DFT results

With DFT-HSE06, we obtain for Rh2Co (P-3m1) an electronic density of states near the Fermi level (within about 0.2 eV) of 0.693 states/eV per atom, a DOS spin polarization near E$_F$ of -25.48 % and a maximum site-projected spin moment of 2.178 μB.

Calculations on RhPt8Pd2 (C2/m) with DFT-PBEsol yield an E$_{form}$ of -0.02 eV atom⁻¹.

Calculations on the point defect Be$_{Al}$ in Al12 Mo1 (Im$\bar{3}$) (1 in 48) with SevenNet-0 (machine-learned potential) yield a substitutional energy of 0.57 eV.

With DFT-HSE06, we obtain for the point defect Cd$_{Bi}$ in Bi1 La2 O2 (I4/mmm) (1 in 5) a substitutional energy of 1.17 eV.

Calculations on an isolated sheet of Bi1 Sb1 Se2 Te1 (R3m) (1 layer) with rev-vdW-DF2 yield an EA of 4.95 eV.

With OFR2, we obtain for the (001) surface of LaCoC (P21/c) (11.1 Å film) (remark: doubtful: it includes the strain energy of another functional's geometry) a surface energy γ of 1.41 J m⁻².

With DFT (LDA), we obtain for the Ge2 Ru2 Yb1 (100) surface (I4/mmm) (10.5 Å film) a work function of 4.53 eV.

Calculations on Ag2 Li2 P2 Sr1 (R$\bar{3}$m) with DFT-r2SCAN yield an E$_{form}$ of -0.72 eV atom⁻¹.

Calculations on the point defect Ge$_{Sb}$ (site 2 of 3) in Al2 Ga5 P4 Sb3 (Cm) (1 in 9) with DFT-HSE06 yield a theoretical ε(lowest unoccupied) − ε(highest occupied) of 0.000 eV.

With DFT (LDA), we obtain for the Mg1 Mn1 Si1 (100) surface (P4/nmm) (9.5 Å film) a total magnetic moment per atom of 0.58 μ_B/atom.

Calculations on Sc substituting for Cu in PtCu3 (Pm-3m) (1 in 24) with optB86b-vdW yield an electronic density of states near the Fermi level (within about 0.4 eV) of 0.355 states/eV per atom.

With HSE03, we obtain for the Co1 Pd5 (100) surface (Cmmm) (5.7 Å film) (remark: doubtful: it includes the strain energy of another functional's geometry) a surface energy γ of 1.54 J m⁻².

Calculations on the Cs3 K2 Rb1 Sb2 (11$\bar{2}$0) surface (P3m1) (9.2 Å film) with DFT-PBEsol yield an EA of 2.42 eV.

Calculations on an isolated sheet of Bi4 Ge1 Sn1 Te8 with TASK yield an ionisation energy of 5.01 eV.

With DFT-PBEsol, we obtain for the (11-20) surface of RbCoBiCl6 (P312) (10.0 Å film) a surface energy γ of 0.15 J m⁻².

With optB86b-vdW, we obtain for a (110) slab of In1 Pt2 Sc1 (about 7 Å thick, with Al for the outermost In) (remark: doubtful) a work function of 4.47 eV.

Calculations on the point defect Pb$_{In}$ (site 1 of 2) in Cd1 In2 O6 Sn1 (R3) (1 in 6) with r2SCAN+SOC (remark: doubtful: it includes the strain energy of another functional's geometry) yield a substitutional energy of 2.96 eV.

Calculations on S substituting for Te (site 5 of 7) in HfZr3SeTe7 (Pm) (1 in 14) with rVV10 yield an electronic density of states near the Fermi level (within about 0.4 eV) of 0.284 states/eV per atom.

Calculations on the Au2 In1 Zn2 (100) surface (P4/mbm) (7.8 Å film) with rev-vdW-DF2 yield an electronic density of states near the Fermi level (within about 0.2 eV) of 0.352 states/eV per atom.

With r2SCAN+D3(BJ), we obtain for the point defect Sb$_{Ga}$ in WZ gallium monoarsenide (1 in 18) (remark: doubtful) a total spin moment m$_s$ of the cell of 0.250 μB and a maximum site-projected spin moment of 0.028 μB.

Calculations on the neutral point defect Vac$_{Sr}$ (site 2 of 2) in Mo1 O8 Sr4 V1 (Cmmm) (28-atom cell) with DFT-HSE06 yield an electronic density of states near the Fermi level (within about 0.4 eV) of 0.041 states/eV per atom and a maximum site-projected spin moment of 1.409 μB.

Calculations on As1 Ru5 Ta2 (Pbam) with DFT-PBEsol yield an incompressibility of 282 GPa.

With HISS, we obtain for the Fe2 Mn1 Ni2 Pt1 (110) surface (P4mm) (5.6 Å film) (remark: not the ground state; doubtful: the cells may be in different spin or electronic states, so their differences needn't come from the stated change) a total magnetic moment per atom of 2.13 μ_B/atom.

With DFT-PBEsol, we obtain for the Cu1 O6 Ru2 (100) surface (P4$_2$/mnm) (4.5 Å film) a work function of 6.22 eV.

With DFT (LDA), we obtain for Ti2W2AlC3 (P63mc) an electronic density of states near the Fermi level (within about 0.4 eV) of 0.272 states/eV per atom.

With SevenNet-l3i5+D3(BJ) (machine-learned potential), we obtain for F substituting for N in w-BN (P63mc) (1 in 36) a substitutional energy of 0.86 eV.

With r2SCAN+SOC, we obtain for the point defect Cd$_{Al}$ in Nb$_2$AlC MAX phase (1 in 8) (remark: doubtful: it includes the strain energy of another functional's geometry) a substitutional energy of 1.11 eV.

Calculations on the neutral point defect V$_{Se}$ (site 2 of 2) in ordered SnS$_{1.2}$Se$_{0.8}$ (P$\bar{3}$m1) (45-atom cell) with PBEsol+D3(BJ) yield a theoretical maximum gap around the Fermi energy of 0.321 eV and a theoretical ε(lowest unoccupied) − ε(highest occupied) of 0.321 eV. Experimentally, undoped SnS1.2Se0.8 (alloy, P-3m1) has an optical gap of 1.71 eV (300 K, piezoreflectance).

With r2SCAN+rVV10, we obtain for Co1 P2 Ru1 (P2$_1$/m) a volume of 12.4 Å³ per atom.

Calculations on In substituting for Hg (site 2 of 3) in CdHg3Te4 (R3m) (1 in 12) with DFT-r2SCAN (remark: doubtful) yield a substitutional energy of -0.16 eV.

With LAK, we obtain for B2 Ca3 Pd9 Sn1 (P$\bar{3}$m1) an electronic density of states near the Fermi level (within about 0.4 eV) of 0.315 states/eV per atom.

Calculations on Rb2CaZn2Se4 (C2/m) with DFT-HSE06 yield a lattice constant a of 16.02 Å, a b-axis lattice constant of 4.177 Å, a c lattice constant of 8.150 Å, a density of 4.242 g cm⁻³, a mean NN distance of 2.738 Å and a lattice angle β of the conventional cell of 109.2 degrees.